DFT results

Q: What does DFT-r2SCAN give for a neutral indium interstitial (In_i) in Cu3In2O6Sc (C2/m) (36-atom supercell, elemental reference states) (remark: doubtful: it includes the strain energy of another functional's geometry)?
A: The defect formation energy is 3.2 eV.

Q: What does HSE06@PBE give for a (11-20) slab of Pb3SeTe2 (P-3m1) (thickness t = 9.1 Å)?
A: The ionization energy is 5.1 eV.

Q: What does PET-OMat-S (machine-learned potential) give for AuGe2SbTe5 (P3m1)?
A: The lowest optical phonon at the zone centre (negative if imaginary) is -52.64 cm⁻¹.

Task: estimate the revPBE+D3(BJ) result for a (11-20) slab of Cu2GaSr (R-3m) (thickness t = 6.4 Å) (remark: doubtful: it includes the strain energy of another functional's geometry).
Answer: surface energy 1.4 J/m2

Task: estimate the revPBE result for a neutral Hf vacancy (site 1 of 3) in HfSiC2 (P3m1) (36-atom cell) (remark: doubtful: the moment doesn't fit the electron count, so bands are partly filled on this k-mesh).
Answer: computed gap between filled and empty levels 0.000 eV

Q: What does DFT-PBEsol give for the (100) surface of YRh2Si2 (I4/mmm) (4.0 Å film)?
A: The work function is 4.4 eV.

Q: What does Stillinger-Weber (force field) give for CdS4TeZn4 (R3m)?
A: The volume is 23 Å³/atom.

Q: What does DFT (LDA) give for a (010) slab of CGeSi6 (Cm) (thickness t = 7.3 Å)?
A: The work function is 5.0 eV.

Task: estimate the DFT-r2SCAN result for a lead-on-silver substitution (Pb_Ag) in 3R-silver indium oxide (1 in every 7 substituted) (remark: doubtful: it includes the strain energy of another functional's geometry).
Answer: substitution energy 0.3 eV

Task: estimate the DFT-PBEsol result for the (100) surface of Ca2ZnN2 (I4/mmm) (8.9 Å film).
Answer: mean distance to the nearest neighbour 2.009 Å, distance between the film's outermost nuclei 7.191 Å and shortest distance between two atoms 1.815 Å

Q: What does DFT-r2SCAN give for the (110) surface of B2 LuAu (Pm-3m) (5.0 Å film)?
A: The work function is 3.6 eV.

Task: estimate the DFT-PBEsol result for a (100) slab of CdTe5Zn4 (I-4m2) (thickness t = 8.9 Å).
Answer: computed band gap 1.5 eV

Q: What does MACE-MPA-0 (machine-learned potential) give for a (11-20) slab of wurtzite zinc monosulfide (P6_3mc) (thickness t = 7.7 Å)?
A: The surface energy is 0.4 J/m2.

Task: estimate the DFT-PBEsol result for a slab cut parallel to the (100) plane of vanadium(IV) oxide (≈11 Å thick, O → S substitution at the outermost O sites).
Answer: mean distance to the nearest neighbour 1.901 Å, height between the outermost atoms 12.18 Å and distance from a replaced site to the nearest atom of the rest of the film 2.251 Å

Task: estimate the DFT-PBE result for a (110) slab of body-centered cubic columbium (thickness t = 9.4 Å).
Answer: work function 4.5 eV
Measurements on it find a work function of 4.63 eV ((110) face).

Q: What does DFT-PBEsol give for a (100) slab of Al4Ba (I4/mmm) (thickness t = 4.5 Å)?
A: The work function is 3.5 eV.